## hexagonal niobium monocarbide (space group #187), constrained to the MoC lattice
GGA-PBEsol results
mean NN distance: 2.181 Å
mean Nb-site bond distance (CN = 6): 2.181 Å

## zincblende zinc sulphide (space group #216), pressure: 2.5 GPa
revPBE+D3(BJ) results
m_h* (harmonic average over directions): 0.379 m₀
experimental value: ZnS (zincblende, F-43m) at ambient pressure: hole mass = 0.59 m_e (300 K)

## orthorhombic CuIr (space group #59)
GGA-PBEsol results
formation energy per atom: 0.1 eV/atom

## TiVCN (space group P3m1)
GGA-PBEsol results
B_0: 302 GPa

## cubic sodium (space group #229), +1% biaxial strain in (110), no Poisson relaxation
GGA-PBEsol results
remark: doubtful
mean NN distance: 3.625 Å
shortest Na nearest-neighbour distance: 3.625 Å
largest Na–ligand distance in the first coordination shell: 3.649 Å

## trigonal Hf₂CP (space group #164)
SevenNet-0 (machine-learned potential) results
G_VRH: 73.54 GPa
Hill-averaged Young's modulus: 192.1 GPa
C11: 244.2 GPa
C12: 100.2 GPa
C13: 129.1 GPa
C33: 294.2 GPa

## hexagonal ReB2 (space group P63/mmc)
GGA-PBEsol results
C33: 1081 GPa
C44: 278.5 GPa
polycrystalline Poisson's ratio ν (Hill average): 0.187
longitudinal sound speed in the polycrystalline material: 7.640 km s⁻¹
transverse wave speed c_T in a polycrystalline solid: 4.740 km s⁻¹
Θ_D (elastic): 747.1 K
experimental value: C33 = 1023 GPa (hexagonal ReB2 type, 295 K, resonant ultrasound spectroscopy), C44 = 269 GPa (hexagonal ReB2 type, 295 K, resonant ultrasound spectroscopy), Poisson's ratio = 0.21 (hexagonal ReB2 type, 295 K, resonant ultrasound spectroscopy), Debye temperature = 731 K (hexagonal ReB2 type, 295 K, from elastic constants, resonant ultrasound spectroscopy)

## Ti (space group P6/mmm), -1% uniaxial strain along [1-100]
r2SCAN meta-GGA results
computed bandgap energy: 0.0 eV
experimental value: unstrained Ti (hexagonal): band gap = 0 eV (a metal, no gap)